Computed values

| Compound | Symmetry | System | Functional | Remark | Result | expt. |
|---|---|---|---|---|---|---|
| CaMgO<sub>2</sub> | No. 129 | - | optB88-vdW | - | computed band gap 2.92 eV | - |
| ε-InSe | - | +2.4% biaxial strain in the (0001) plane | r2SCAN+D3(BJ) | - | lowest optical phonon at the zone centre (negative if imaginary) 19.28 cm⁻¹ | - |
| Sc<sub>2</sub>GeSe | No. 166 | on the lattice of Sc2GeS | vdW-DF3-opt1 | - | density of states within about 0.2 eV of the Fermi level 0.240 states/eV per atom; mean Fermi velocity 5.216 10⁵ m/s | - |
| CoNiAgAl | No. 25 | - | r2SCAN+rVV10 | - | net magnetic moment 0.55 μB per atom | - |
| InGaB3P5 | Cm | - | MACE-MPA-0 (machine-learned potential) | - | shear modulus (Hill average) 44.71 GPa; Young's modulus (Hill average) 115.8 GPa; Poisson's ratio (Hill average) 0.295; Vickers hardness (empirical estimate) 6.752 GPa; longitudinal speed of sound in a polycrystal 6.199 km/s; transverse speed of sound in a polycrystal 3.343 km/s | - |
| HfPt<sub>2</sub>SSe<sub>5</sub> | No. 156 | - | LDA | doubtful: the gap is so narrow that the bands may be crossed or inverted | computed smallest direct gap 0.695 eV | - |
| Na<sub>2</sub>SbO<sub>3</sub>F | No. 107 | - | PBEsol | - | mean electron effective mass 0.40 electron masses | - |
| MgCd<sub>3</sub>S<sub>3</sub>Se | No. 156 | - | PET-MAD-S 1.6 (machine-learned potential) | - | lowest optical phonon at the zone centre (negative if imaginary) 32.18 cm⁻¹ | - |
| CaCN<sub>2</sub> | No. 194 | - | TASK | - | computed smallest direct gap 5.709 eV | - |
| anti-K2NiF4-type Ca<sub>4</sub>Sb<sub>2</sub>O | - | - | PBEsol+D3(BJ) | - | volume 23.9 Å³ per atom | volume = 25.53 Å³/atom (diffraction) |
| Ca<sub>2</sub>Zn<sub>3</sub>La | No. 123 | - | PBEsol | without LO-TO splitting | highest zone-center phonon frequency 170 cm⁻¹ | - |
| CuIn<sub>4</sub>AlS<sub>8</sub> | No. 111 | - | TASK | - | mean electron effective mass 0.28 electron masses | - |
| Pb<sub>4</sub>SnSe<sub>2</sub>Te<sub>3</sub> | No. 160 | - | HISS | - | computed band gap 0.87 eV | - |
| LaPtGe<sub>2</sub>Al | No. 107 | - | r2SCAN+SOC | - | density of states within about 0.2 eV of the Fermi level 0.351 states/eV per atom | - |
| LaPdPb<sub>2</sub>Si | No. 107 | - | LDA | - | computed band gap 0.00 eV | - |
| NiS2 | P-3m1 | - | HSE06+D3(BJ) | without LO-TO splitting | highest zone-center phonon frequency 404 cm⁻¹ | NiS2 (Pa-3): highest zone-centre phonon = 490 cm⁻¹ (Raman) |
| Ca<sub>2</sub>ZrFeO<sub>6</sub> | No. 225 | - | r2SCAN | - | lowest optical phonon at the zone centre (negative if imaginary) -214.6 cm⁻¹ | - |
| Si<sub>5</sub>C | No. 119 | +2.25% biaxial strain in the (001) plane, other dimensions held | MEAM (force field) | - | energy relative to the unstrained cell 12.92 meV/atom; mean in-plane stress, positive in tension 5.270 GPa | - |
| AlGaO<sub>2</sub>Cl<sub>2</sub> | No. 25 | - | SevenNet-l3i5+D3(BJ) (machine-learned potential) | - | formation energy -2.03 eV per atom | - |
| La<sub>4</sub>Cr<sub>4</sub>SeS | No. 12 | - | PBEsol | not the ground state; doubtful | elastic Debye temperature 274.2 K | - |
| In<sub>2</sub>Ti<sub>2</sub>O<sub>7</sub> | No. 12 | -3% biaxial strain in the (001) plane, other dimensions held | r2SCAN | - | energy relative to the unstrained cell 27.47 meV/atom; mean in-plane stress, positive in tension -11.33 GPa | - |
| NbNiCuAl | P-6m2 | - | vdW-DF3-opt1 | - | density of states within about 0.2 eV of the Fermi level 0.479 states/eV per atom | - |
| InSb | No. 141 | - | PET-MAD-S 1.6 (machine-learned potential) | - | volume 27.1 Å³ per atom | InSb (F-43m): volume = 33.85 Å³/atom (diffraction) |
| AuInAt4 | I-4 | - | PBEsol | - | elastic Debye temperature 81.31 K | - |